crystal, symmetry, theory, result, expt.
Al8LiO18RbV2, "P-3m1, trigonal", HSE, calculated minimum direct band gap 4.69 eV, -
LuO6TlZr2, "R-3, rhombohedral", r²SCAN, calculated minimum direct band gap 4.45 eV, -
tungsten trioxide (WO3), "Cc, monoclinic", HSE, calculated minimum direct band gap 4.56 eV, "WO3 (P21/c): smallest direct gap = 3.5 eV (direct optical gap, photoelectrochemical)"
chromia (Cr2O3), "Pbcn, orthorhombic", HSE, calculated minimum direct band gap 4.54 eV, "Cr2O3 (corundum, R-3c): smallest direct gap = 3.2 eV (film, 300 K, UV-Vis-IR absorption)"
CuGa2LiO4, "P-3m1, trigonal", HSE, calculated minimum direct band gap 4.12 eV; calculated electronic band gap E_g with SOC included 2.96 eV, -
Ca2O7SbTa, "P-4m2, tetragonal", HSE, calculated minimum direct band gap 2.64 eV, -
KO7Si2Ta, "P4/mbm, tetragonal", HSE, calculated minimum direct band gap 5.33 eV; calculated electronic band gap E_g with SOC included 5.19 eV, -
silicon ditelluride (SiTe2), "Fdd2, orthorhombic", HSE, calculated minimum direct band gap 1.89 eV, -